How well do first-principles methods describe layered antiperovskite Li7O2Br3 (I4/mmm)?

### Volume
| source | value | notes |
|---|---|---|
| PBEsol | 13.65 Å³/atom | calculated |
| r²SCAN+rVV10 | 13.69 Å³/atom | calculated |
| PBE | 14.29 Å³/atom | calculated |
| r2SCAN | 13.92 Å³/atom | calculated |
| MACE-MPA-0 (machine-learned potential) | 14.47 Å³/atom | calculated |
| WC | 13.96 Å³/atom | calculated |
| PET-OMat-S (machine-learned potential) | 14.28 Å³/atom | calculated |
| r²SCAN0 | 13.7 Å³/atom | calculated |
| r²SCAN+D4 | 13.75 Å³/atom | calculated |
| vdW-DF3-opt1 | 13.67 Å³/atom | calculated |
| measured | 14.66 Å³/atom | diffraction |

### Lattice constant a
| source | value | notes |
|---|---|---|
| r2SCAN | 3.931 Å | calculated |
| HSE06 | 3.921 Å | calculated |
| PBEsol | 3.914 Å | calculated |
| measured | 4.035 Å | diffraction |

### Lattice constant c
| source | value | notes |
|---|---|---|
| PBEsol | 21.39 Å | calculated |
| r2SCAN | 21.61 Å | calculated |
| HSE06 | 21.69 Å | calculated |
| measured | 21.61 Å | diffraction |